When RuNiAl2 (P4/mmm, No. 123) (under biaxial strain of +3% in the (001) plane) is calculated with DFT (PBEsol), the lattice constant a is 3.062 Å, the c-axis lattice parameter is 5.560 Å, the mass per unit volume is 6.806 g/cm³, the average nearest-neighbor distance is 2.571 Å, the distance from ruthenium to the closest atom in its first coordination shell is 2.569 Å and the first-shell Ru bond distance (max.) is 3.062 Å. When HfTiN2 (P4/mmm) (+3% shear strain between [110] and [001]) is calculated with DFT (PBEsol), the electronic density of states near the Fermi level (within about 0.4 eV) is 0.373 states/eV per atom. We ran DFT-LDA on an atomically thin sheet of HfZrSnSe6 and found that its EA is 6.0 eV. We ran DFT (PBEsol) on L10 NiFe (P4/mmm, No. 123) (at 3 GPa) and found that its (V − V0)/V0 is -1.364 %. We ran DFT (PBEsol) on Co3NiSi4 (R3) and found that its mean atomic volume is 11 A^3/atom. We ran Tersoff (force field) on ordered Ge0.25Si0.75 (P3m1, No. 156) (under biaxial strain of -1.2% in the (0001) plane) (remark: without LO-TO splitting) and found that its highest Γ-point phonon frequency is 533 cm⁻¹. When Ge0.25Si0.75 (diamond-type random alloy, Fd-3m) is measured, the highest zone-centre phonon is 502 cm⁻¹ (film, 300 K, Raman scattering). We ran MACE-MPA-0 (machine-learned potential) on GaAlO3 (R-3, No. 148) ([11-20] axis strained uniaxially by -2%) and found that its strain energy per atom is 3.729 meV/atom and its σ (uniaxial, tension positive) is -6.356 GPa. We ran PET-OMat-S (machine-learned potential) on Pd2Au3Cu2Si3 (P2/m) and found that its enthalpy of formation is -0.1 eV atom⁻¹. When Ni2CuSn (F-43m, No. 216) is calculated with revPBE, the enthalpy of formation is 0.0 eV atom⁻¹. When Pb3ZnS4 (R-3m, No. 166) is calculated with DFT (PBE), the lattice constant a is 4.075 Å, the c-axis lattice parameter is 40.42 Å, the mass per unit volume is 6.985 g/cm³ and the average nearest-neighbor distance is 2.859 Å. When ordered Cd0.6Hg0.4Se (I-4m2, No. 119) (under biaxial strain of -2.4% in the (110) plane) is calculated with PET-OMat-S (machine-learned potential), the strain energy per atom is 4.636 meV/atom and the mean biaxial stress (tension positive) is -1.025 GPa. When ordered In0.5Al0.5P0.75Sb0.25 (Cmm2, No. 35) is calculated with DFT (PBE), the hole effective mass mh* harmonically averaged over directions is 0.150 m_e. When ordered CdSe0.5Te0.5 (R3m, No. 160) is calculated with r2SCAN+D4, the calculated band gap Eg is 0.7 eV. We ran DFT (PBE) on Hf2ZrNi3Si3 (P2_1/m, No. 11) and found that its magnetization M is 0.0 μ_B/atom. We ran rVV10 on InNaO (P4/mmm, No. 123) (under biaxial strain of +2% in the (001) plane) and found that its electronic density of states near the Fermi level (within about 0.2 eV) is 0.227 states/eV per atom, its average Fermi velocity is 5.286 10⁵ m/s, its strain energy per atom is 3.015 meV/atom and its mean biaxial stress (tension positive) is 1.628 GPa. We ran hybrid DFT (HSE06) on HgZn3S3Se (P3m1) (+2% uniaxial strain along [1-100]) and found that its calculated minimum direct energy gap is 1.933 eV. We ran DFT (PBE) on PrCr4Ge2 (P42/mnm) and found that its enthalpy of formation is 0.0 eV atom⁻¹. We ran DFT (PBEsol) on a sheet of Ge4P2BrCl (+3% uniaxial strain in its plane, at right angles to a shortest lattice vector) and found that its in-plane strain perpendicular to the loading direction is -0.381 %. We ran DFT-LDA on Co2MoVAs4 (P-6m2, No. 187) and found that its enthalpy of formation is -0.4 eV atom⁻¹. When Ta3SbO10 (Pm) is calculated with TPSS, the effective mass of electrons is 0.96 m_e. When ordered InSe0.75S0.25 (P3m1, No. 156) is calculated with DFT (r2SCAN), the calculated minimum direct energy gap is 0.896 eV. When GeO2 (C222_1, No. 20) is calculated with DFT (PBEsol), the mass per unit volume is 3.548 g/cm³, the average nearest-neighbor distance is 1.739 Å, the lattice constant a is 5.034 Å, the unit cell dimension b is 9.021 Å, the c-axis lattice parameter is 8.625 Å and the mean bond length between the Ge site and its 4 nearest neighbours is 1.747 Å. Experiment gives GeO2 (amorphous) a density of 3.667 g/cm³. When ordered Zr0.5Ti0.5O2 (I4_1/amd, No. 141) is calculated with DFT (PBE), the effective mass of electrons is 1.24 m_e. We ran DFT-LDA on Ti2VSnSe8 (P-3m1, No. 164) and found that its electronic density of states near the Fermi level (within about 0.4 eV) is 0.494 states/eV per atom, its maximum local spin moment is 0.000 μ_B and its spin polarization near EF is 22.98 %.